Computed values

CdZnSSe (No. 156) (external pressure of 4 GPa) was studied in MACE-MPA-0+D3(BJ) (machine-learned potential) (remark: without LO-TO splitting), where its highest phonon wavenumber at q = 0 (without LO–TO splitting) equals 302 1/cm.

Within revPBE, CdPdAl2 (No. 225) (remark: without LO-TO splitting) is found to have a highest phonon wavenumber at q = 0 (without LO–TO splitting) of 197 1/cm.

Within LDA, YSc2N3 (No. 12) (remark: without LO-TO splitting) is found to have a highest phonon wavenumber at q = 0 (without LO–TO splitting) of 625 1/cm.

Li4NCl (No. 166) ((0001)-plane biaxial strain: -1%) was studied in PBEsol (remark: without LO-TO splitting), where its highest phonon wavenumber at q = 0 (without LO–TO splitting) equals 615 1/cm.

Within PBE, GaAl2N3 (No. 36) (remark: without LO-TO splitting) is found to have a highest phonon wavenumber at q = 0 (without LO–TO splitting) of 706 1/cm.

α-scandium was studied in MACE-MPA-0 (machine-learned potential) (remark: without LO-TO splitting), where its highest phonon wavenumber at q = 0 (without LO–TO splitting) equals 224 1/cm. In the lab, it shows a highest zone-centre phonon of 230.5 cm⁻¹ (inelastic neutron scattering).

Within PBEsol, tetragonal rutile tin(IV) oxide (remark: without LO-TO splitting) is found to have a highest phonon wavenumber at q = 0 (without LO–TO splitting) of 733 1/cm. Experiment gives it a highest zone-centre phonon of 779.2 cm⁻¹ (rutile, powder, Raman).

SnCdHgSe3 (No. 156) was studied in LDA (remark: without LO-TO splitting), where its highest phonon wavenumber at q = 0 (without LO–TO splitting) equals 187 1/cm.